DFT results

## Zn2Ge2AsP3 (C2)
r2SCAN results
lattice parameter along the a axis: 12.14 angstrom
b-axis length: 5.492 angstrom
c: 5.511 angstrom
ρ: 4.493 g/cm³
mean NN distance: 2.352 angstrom
∠(a, c) of the conventional cell: 116.8 °

## Ba2SrTi3O9 (P4/mmm), +0.5% uniaxial strain along [001]
PBE results
lattice parameter along the a axis: 3.987 angstrom
c: 12.04 angstrom
ρ: 5.640 g/cm³
mean NN distance: 2.152 angstrom
shortest O nearest-neighbour distance: 1.954 angstrom
distance from O to its farthest first-shell neighbor: 2.036 angstrom

## WMoS4 (P-6m2)
PBE+D3(BJ) results
lattice parameter along the a axis: 3.151 angstrom
c: 12.11 angstrom
ρ: 6.508 g/cm³
mean NN distance: 2.403 angstrom

## CuSe (P4/nmm), +0.8% biaxial strain in the (001) plane
PBE+D3(BJ) results
lattice parameter along the a axis: 3.739 angstrom
c: 5.202 angstrom
ρ: 6.509 g/cm³
mean NN distance: 2.426 angstrom
shortest Cu nearest-neighbour distance: 2.426 angstrom
distance from Cu to its farthest first-shell neighbor: 2.644 angstrom
observed: unstrained CuSe (klockmannite (α), P63/mmc): density 5.99 g/cm³

## MgZnO2 (Cm), -0.5% (010) biaxial strain
PBEsol results
lattice parameter along the a axis: 11.71 angstrom
b-axis length: 3.286 angstrom
c: 7.583 angstrom
ρ: 4.280 g/cm³
mean NN distance: 1.966 angstrom
shortest Zn nearest-neighbour distance: 1.965 angstrom

## BaPbSn2Se6 (P4/mmm)
PBEsol results
lattice parameter along the a axis: 5.211 angstrom
c: 10.60 angstrom
ρ: 6.095 g/cm³
mean NN distance: 2.824 angstrom

## Ga4Al3As7 (Cm), +1.2% (100) biaxial strain
LDA results
lattice parameter along the a axis: 13.13 angstrom
b-axis length: 4.038 angstrom
c: 12.08 angstrom
ρ: 4.610 g/cm³
mean NN distance: 2.443 angstrom
shortest As nearest-neighbour distance: 2.440 angstrom

## defect chalcopyrite CdGa2Te4 (I-4)
PBE results
lattice parameter along the a axis: 6.265 angstrom
c: 12.01 angstrom
ρ: 5.371 g/cm³
mean NN distance: 2.701 angstrom
observed: a = 6.081, c = 11.79 Å, density 5.77 g/cm³ (defect chalcopyrite)

## RbKCu2O4 (Amm2), +0.8% (001) biaxial strain
PBEsol results
lattice parameter along the a axis: 5.471 angstrom
b-axis length: 4.714 angstrom
c: 11.53 angstrom
ρ: 3.525 g/cm³
mean NN distance: 2.047 angstrom
shortest Rb nearest-neighbour distance: 2.728 angstrom

## Na2TaNbO6 (P4/mmm), -1% (001) biaxial strain
PBE results
lattice parameter along the a axis: 3.936 angstrom
c: 7.977 angstrom
ρ: 5.588 g/cm³
mean NN distance: 2.135 angstrom
shortest Ta nearest-neighbour distance: 1.968 angstrom
distance from Ta to its farthest first-shell neighbor: 2.001 angstrom

## ScGe2SbS5 (P3m1)
rev-vdW-DF2 results
lattice parameter along the a axis: 3.808 angstrom
c: 15.31 angstrom
ρ: 4.079 g/cm³
mean NN distance: 2.628 angstrom
shortest S nearest-neighbour distance: 2.511 angstrom
distance from S to its farthest first-shell neighbor: 2.929 angstrom

## Pb3ZrTi2O9 (Pmm2), +2% biaxial strain in the (001) plane
r2SCAN results
lattice parameter along the a axis: 4.062 angstrom
b-axis length: 12.08 angstrom
c: 4.178 angstrom
ρ: 7.719 g/cm³
mean NN distance: 2.037 angstrom
shortest O nearest-neighbour distance: 1.766 angstrom

## Cd3F2Br2Cl2 (Fmmm), +1% strain applied along the [001] axis
PBE results
lattice parameter along the a axis: 8.615 angstrom
b-axis length: 10.74 angstrom
c: 11.70 angstrom
ρ: 3.718 g/cm³
mean NN distance: 2.409 angstrom
shortest F nearest-neighbour distance: 2.154 angstrom

## Li2TaNbO6 (C2), +1.2% uniaxial strain along [010]
PBEsol results
lattice parameter along the a axis: 5.018 angstrom
b-axis length: 9.710 angstrom
c: 5.043 angstrom
ρ: 5.298 g/cm³
mean NN distance: 1.976 angstrom
shortest Li nearest-neighbour distance: 2.049 angstrom

## Ba8Sb4OH2 (I4/mmm), +1.2% (001) biaxial strain
PBEsol results
lattice parameter along the a axis: 5.238 angstrom
c: 37.27 angstrom
ρ: 5.208 g/cm³
mean NN distance: 2.915 angstrom
shortest Sb nearest-neighbour distance: 3.384 angstrom
distance from Sb to its farthest first-shell neighbor: 4.139 angstrom
observed: unstrained Ba8Sb4OH2 (I4/mmm): a = 5.153, c = 37.917 Å (X-ray diffraction)

## Si5GeN8 (Cc), -1% (001) biaxial strain
r2SCAN results
lattice parameter along the a axis: 7.727 angstrom
b-axis length: 13.43 angstrom
c: 5.707 angstrom
ρ: 3.647 g/cm³
mean NN distance: 1.727 angstrom
shortest N nearest-neighbour distance: 1.711 angstrom

## chalcopyrite copper aluminum ditelluride
PBEsol results
lattice parameter along the a axis: 6.002 angstrom
c: 11.95 angstrom
ρ: 5.332 g/cm³
mean NN distance: 2.575 angstrom
observed: a = 5.96, c = 11.77 Å (chalcopyrite, 298 K), density 5.5 g/cm³ (chalcopyrite)

## NbIr (P4/mmm)
PBE results
lattice parameter along the a axis: 2.871 angstrom
c: 3.891 angstrom
ρ: 14.76 g/cm³
mean NN distance: 2.812 angstrom
observed: a = 2.848, c = 3.863 Å (diffraction), density 15.2 g/cm³ (L1_0)

## CuPt-type InGaAs2, +2.4% (0001) biaxial strain
PBEsol results
lattice parameter along the a axis: 4.261 angstrom
c: 20.16 angstrom
ρ: 5.256 g/cm³
mean NN distance: 2.527 angstrom
shortest In nearest-neighbour distance: 2.619 angstrom
distance from In to its farthest first-shell neighbor: 2.635 angstrom

## thortveitite-type In2Ge2O7 (C2/m), -1% uniaxial strain along [001]
PBEsol results
lattice parameter along the a axis: 6.676 angstrom
b-axis length: 8.908 angstrom
c: 4.911 angstrom
ρ: 5.662 g/cm³
mean NN distance: 1.822 angstrom
shortest Ge nearest-neighbour distance: 1.732 angstrom
observed: In2Ge2O7 (C2/m): a = 6.647, b = 8.773, c = 4.918 Å (300 K, X-ray diffraction, on the paper's own axes)

## Cr5Te8 (P-3m1), +2% (0001) biaxial strain
PBE results
lattice parameter along the a axis: 8.050 angstrom
ρ: 6.272 g/cm³
mean NN distance: 2.753 angstrom
shortest Cr nearest-neighbour distance: 2.733 angstrom

## VTaO4 (Cmmm)
PBE results
lattice parameter along the a axis: 6.617 angstrom
b-axis length: 6.742 angstrom
c: 3.036 angstrom
ρ: 7.255 g/cm³
mean NN distance: 2.003 angstrom
shortest V nearest-neighbour distance: 2.007 angstrom

## stannite-type CuZn2GaS4
PBEsol results
lattice parameter along the a axis: 5.324 angstrom
c: 10.59 angstrom
ρ: 4.340 g/cm³
mean NN distance: 2.289 angstrom
shortest Ga nearest-neighbour distance: 2.290 angstrom
distance from Ga to its farthest first-shell neighbor: 2.290 angstrom
observed: a = 5.363, c = 10.587 Å (299 K, diffraction)

## α-gallium phosphate (P3121), +0.75% (0001) biaxial strain
PBE results
lattice parameter along the a axis: 5.047 angstrom
c: 11.21 angstrom
ρ: 3.316 g/cm³
mean NN distance: 1.596 angstrom
shortest P nearest-neighbour distance: 1.547 angstrom
distance from P to its farthest first-shell neighbor: 1.548 angstrom
observed: unstrained GaPO4 (P3121): a = 4.873, c = 11.032 Å (173 K, diffraction); unstrained GaPO4 (α-quartz homeotype, P3121): density 3.57 g/cm³ (single crystal, 298 K)

## Ir2Al9 (P21/c)
PBE results
lattice parameter along the a axis: 6.398 angstrom
b-axis length: 6.472 angstrom
c: 8.765 angstrom
ρ: 5.762 g/cm³
mean NN distance: 2.539 angstrom
∠(a, c) of the conventional cell: 95.02 °
observed: a = 6.378 Å (X-ray diffraction, on the paper's own axes)

## orthorhombic BaSi2 (Pnma)
PBE results
lattice parameter along the a axis: 9.045 angstrom
b-axis length: 6.755 angstrom
c: 11.59 angstrom
ρ: 3.631 g/cm³
mean NN distance: 2.748 angstrom
min. NN distance for Ba: 3.397 angstrom
observed: a = 8.92, b = 6.75, c = 11.57 Å (diffraction, on the paper's own axes), density 3.54 g/cm³ (orthorhombic BaSi2 type)

## Nb2Cr2CN (P4mm), -1.5% (001) biaxial strain
r2SCAN results
lattice parameter along the a axis: 3.000 angstrom
c: 7.368 angstrom
ρ: 7.907 g/cm³
mean NN distance: 2.076 angstrom
shortest N nearest-neighbour distance: 2.027 angstrom
distance from N to its farthest first-shell neighbor: 2.336 angstrom

## Ba2ZrSnO6 (Fm-3m)
r2SCAN results
lattice parameter along the a axis: 8.331 angstrom
ρ: 6.668 g/cm³
mean NN distance: 2.248 angstrom
shortest Ba nearest-neighbour distance: 2.946 angstrom
distance from Ba to its farthest first-shell neighbor: 2.946 angstrom

## Sn2Ge2SSe2Te (Pm)
rev-vdW-DF2 results
lattice parameter along the a axis: 4.580 angstrom
b-axis length: 4.053 angstrom
c: 22.67 angstrom
ρ: 5.527 g/cm³
mean NN distance: 2.659 angstrom
∠(a, c) of the conventional cell: 90.27 °

## Ge15Si (Pm), under 3 GPa pressure
PBEsol results
lattice parameter along the a axis: 6.829 angstrom
b-axis length: 3.955 angstrom
c: 12.96 angstrom
ρ: 5.303 g/cm³
mean NN distance: 2.414 angstrom
shortest Si nearest-neighbour distance: 2.386 angstrom

## silicon carbide (P-6m2)
rev-vdW-DF2 results
lattice parameter along the a axis: 3.097 angstrom
c: 6.644 angstrom
ρ: 2.412 g/cm³
mean NN distance: 1.788 angstrom
shortest C nearest-neighbour distance: 1.788 angstrom
distance from C to its farthest first-shell neighbor: 1.788 angstrom
observed: SiC (6H, P63mc): density 3.21 g/cm³ (calculated from cell, X-ray)

## EuPd2Ge2 (P4/nmm), under 8 GPa pressure
PBE results
lattice parameter along the a axis: 4.241 angstrom
c: 10.14 angstrom
ρ: 9.292 g/cm³
mean NN distance: 2.614 angstrom
shortest Pd nearest-neighbour distance: 2.425 angstrom
distance from Pd to its farthest first-shell neighbor: 2.500 angstrom